DFT results

TaWCo3Cu (R3m), +1% biaxial strain in the (0001) plane by MACE-MPA-0 (machine-learned potential) → volume 12.7 Å³ per atom
kyawthuite (BiSbO$_{4}$), +2.4% shear strain between [010] and [001] by PBEsol+D3(BJ) → strain energy 2.214 meV per atom, shear stress 2.312 GPa
monoclinic Zn$_{3}$HgSe$_{4}$ (Pm), -1% biaxial strain in the (010) plane by PBE+D3(BJ) → computed smallest valence-to-conduction band gap at the same k-point 0.588 eV
cubic MnS$_{2}$ (Pa$\bar{3}$), spins ferromagnetic by DFT (LDA) → mean density of states in a window of roughly ±0.4 eV centred on E$_{F}$ 0.746 states/eV per atom, electron spin polarization in an energy window around E$_{F}$ -89.87 %, maximum site-projected spin moment 1.037 μB [lab value: MnS2 (pyrite, Pa-3): ordered moment = 5 μB (for Mn)]
inverse perovskite Ba3PbO (Pm-3m) by MACE-MPA-0 (machine-learned potential) → polycrystalline longitudinal sound velocity 3.145 km s⁻¹, S-wave velocity of the polycrystalline material 1.804 km s⁻¹, elastic Debye temperature θ$_{D}$ 184.4 K
rhombohedral CuCrSe$_{2}$ (R$\bar{3}$m) by DFT-PBE → E$_{form}$ -0.25 eV per atom
tetragonal CaNi$_{2}$Ge$_{2}$ (I4/mmm), on the lattice of CaNi2Si2 by LAK → mean density of states in a window of roughly ±0.2 eV centred on E$_{F}$ 0.572 states/eV per atom
orthorhombic SnGeSi$_{2}$O$_{8}$ (Cmm2), -2% uniaxial strain along [100] by rigid-ion Morse (force field) → volume 9.4 Å³ per atom
B2 CoFe, +1.6% uniaxial strain along [001] by DFT-PBE → mean density of states in a window of roughly ±0.2 eV centred on E$_{F}$ 0.680 states/eV per atom, average band velocity magnitude at E$_{F}$ 3.986 10⁵ m/s, electron spin polarization in an energy window around E$_{F}$ -53.88 %, maximum site-projected spin moment 2.804 μB, strain energy 1.626 meV per atom, uniaxial stress (+ tensile, − compressive) 2.782 GPa [lab value: unstrained CoFe (Pm-3m): ordered moment = 2.9 μB (for Fe, ordered alloy, neutron diffraction and magnetometer)]
Si2CGe (P3m1), +2% biaxial strain in the (10-10) plane, other dimensions held by DFT-PBE → mean density of states in a window of roughly ±0.2 eV centred on E$_{F}$ 0.241 states/eV per atom, direction-averaged in-plane stress σ$_{ip}$ (positive for tension) 4.891 GPa
Sc3AlO6 (R3) by DFT (LDA) (remark: doubtful) → directional harmonic mean hole mass ⟨1/m$_{h}$*⟩⁻¹ 1.341 m0
tetragonal Cd$_{2}$SeTe (P4/mmm), at 1.5 GPa by DFT-r2SCAN → bulk modulus B$_{0}$ 68 GPa
hexagonal LiGaC (P6$_{3}$/mmc) by MS2 → C13 16.35 GPa, C33 52.55 GPa, C44 28.22 GPa, Voigt-Reuss-Hill Poisson ratio ν$_{VRH}$ 0.273, polycrystalline longitudinal sound velocity 5.903 km s⁻¹, S-wave velocity of the polycrystalline material 3.299 km s⁻¹
monoclinic ZrTiPt$_{2}$Si$_{4}$ (Pm) by PET-MAD-S 1.6 (machine-learned potential) → bulk modulus B$_{0}$ 150 GPa
NaBiHf2O6 (R3), at 4 GPa by HSEsol → computed smallest valence-to-conduction band gap at the same k-point 4.174 eV
Cu2O (Pn-3m) by DFT-PBE → volume 13.3 Å³ per atom [lab value: volume = 12.97 Å³/atom (diffraction)]
orthorhombic Ba$_{3}$Ti$_{2}$ZrO$_{9}$ (Cmmm), -2.4% biaxial strain in the (001) plane, other dimensions held by optB88-vdW → computed energy gap 2.17 eV
cubic MnTe (Fm$\bar{3}$m) by RPBE (remark: not the ground state) → magnetic moment 2.39 Bohr magnetons per atom
HfCo6Ge3Si3 (P-6m2), -0.75% uniaxial strain along [11-20] by DFT-PBEsol → volume 12.2 Å³ per atom
monoclinic Ti$_{4}$TaGa$_{4}$Al (C2/m), -2% uniaxial strain along [001] by DFT-PBE → mean density of states in a window of roughly ±0.2 eV centred on E$_{F}$ 0.677 states/eV per atom, strain energy 3.486 meV per atom, uniaxial stress (+ tensile, − compressive) -3.122 GPa
thortveitite-type Mg$_{2}$As$_{2}$O$_{7}$, +1% uniaxial strain along [100] by DFT-PBE (remark: doubtful) → directional harmonic mean hole mass ⟨1/m$_{h}$*⟩⁻¹ 1.315 m0
tetragonal Ge$_{3}$Si$_{7}$ (I$\bar{4}$m2) by PET-OMat-S (machine-learned potential) → volume 21.3 Å³ per atom
trigonal In$_{3}$GaN$_{3}$As (P3m1), +3% shear strain between [0001] and [11-20] by PET-OMAD-S (machine-learned potential) (remark: without LO-TO splitting) → highest optical phonon frequency at Γ 551 cm⁻¹
rhombohedral Y$_{2}$CO (R$\bar{3}$m) by DFT (LDA) (remark: doubtful: it includes the strain energy of another functional's geometry) → E$_{form}$ -1.97 eV per atom